{"compound": "Ge2Sn2S3Se", "space_group": "Pm", "system": "at 4 GPa", "method": "DFT (PBEsol)", "V/N [Å³ per atom]": 20.8}
{"compound": "CuPt-ordered GaAlAs2", "space_group": "R3m", "system": "+2.4% biaxial strain in the (0001) plane", "method": "DFT (PBE)", "V/N [Å³ per atom]": 24.5}
{"compound": "rock-salt GaN", "space_group": "Fm-3m", "experiment": "GaN (P63mc): volume 11.52 Å³/atom (diffraction)", "method": "DFT-LDA", "V/N [Å³ per atom]": 9.2}
{"compound": "AuInSe2", "space_group": "P3m1", "method": "DFT (PBEsol)", "V/N [Å³ per atom]": 27.4}
{"compound": "NbW2", "space_group": "P-3m1", "method": "DFT (PBEsol)", "V/N [Å³ per atom]": 16.7}
{"compound": "Sr2FeNbO6", "space_group": "P4/mmm", "system": "+3% biaxial strain in the (110) plane", "method": "MACE-MPA-0 (machine-learned potential)", "V/N [Å³ per atom]": 13.7}
{"compound": "ZnS", "space_group": "P3m1", "experiment": "ZnS (P63mc): volume 19.81 Å³/atom (diffraction)", "method": "DFT-LDA", "V/N [Å³ per atom]": 22.7}
{"compound": "Au5HCl4", "space_group": "I4/mmm", "system": "at 4.5 GPa", "method": "r²SCAN+D3(BJ)", "V/N [Å³ per atom]": 20.4}
{"compound": "PbGeCSe", "space_group": "P3m1", "method": "DFT-LDA", "V/N [Å³ per atom]": 19.2}
{"compound": "Ba4MgZnAs4", "space_group": "I222", "system": "-1.5% biaxial strain in the (001) plane", "method": "PET-OMat-S (machine-learned potential)", "V/N [Å³ per atom]": 31.4}
{"compound": "Ca3SiGe5", "space_group": "R3", "system": "-1.6% biaxial strain in the (0001) plane", "method": "DFT (PBE)", "V/N [Å³ per atom]": 23.0}
{"compound": "SrPbCrNbO6", "space_group": "F-43m", "method": "DFT (PBE)", "V/N [Å³ per atom]": 12.6}